C4H8CdF4MoN2O4 (P3221): calculated and measured properties

Volume: expt.: 10.88 Å³/atom (153 K, diffraction) | calculated: r²SCAN+rVV10 10.39 Å³/atom